First-principles data

PBE run on D022 TaAl₃ finished: energy of formation = -0.32 eV per atom [experiment: formation enthalpy -26.1 kcal/mol (298 K)]
r²SCAN+rVV10 run on AuGa2 in Fm-3m finished: energy of formation = -0.21 eV per atom
evGW0 run on YAG (Y₃Al₅O₁₂), r2SCAN-optimized structure finished: calculated least direct gap = 7.74 eV [experiment: optical gap 6.4 eV (garnet, single crystal)]
BEEF-vdW run on Eu₃In₂P₄ in Pnnm finished: net moment = 2.33 μB per atom
PBE+D3 run on C15 HfV2 in Fd-3m finished: longitudinal speed of sound = 4.03 km/s, transverse speed of sound = 0.673 km/s, Debye temperature = 91.4 K [experiment: Debye temperature 187 K (Laves phase, calorimetric)]
HSE06+D3 run on NiPS₃ in C2/m (remark: D3 may have made this false) finished: calculated least direct gap = 2.97 eV [experiment: optical gap 1.8 eV (roughly, the onset of absorption above weak d–d peaks, between 10 and 400 K, by spectroscopic ellipsometry, on a single crystal)]
PBEsol run on EuBiW₂O₉ in Pnma finished: volume = 14.0 Å³ per atom [experiment: volume 13.99 Å³/atom (293 K, diffraction)]
revPBE+D3 run on zabuyelite (Li₂CO₃) finished: electronic permittivity = 2.41
PBEsol run on double perovskite Ba₂EuSbO₆ finished: energy of formation = -2.58 eV per atom
r²SCAN+D3 run on CdCl₂ in R3̄m finished: lattice constant a = 3.840 Å, lattice constant c = 17.501 Å [experiment: a = 3.844, c = 17.489 Å (C19)]
r²SCAN+D3 run on 1T-HfTe₂ finished: volume = 30.9 Å³ per atom
r²SCAN+rVV10 run on rhombohedral Sb in R3̄m finished: bulk modulus = 40 GPa [experiment: bulk modulus 42 GPa (298 K)]
SCAN run on Hg₂SO₄ in P2/c finished: volume = 16.7 Å³ per atom [experiment: volume 16.59 Å³/atom (295 K, diffraction)]
B3LYP run on inverse spinel MgIn₂S₄ in Imma finished: energy of formation = -0.99 eV per atom
revPBE run on Cd₄As₂I₃ in Pa3̄ finished: volume = 34.1 Å³ per atom [experiment: volume 30.46 Å³/atom (diffraction)]
HSE06 run on defect chalcopyrite ZnIn₂Te₄ finished: volume = 34.3 Å³ per atom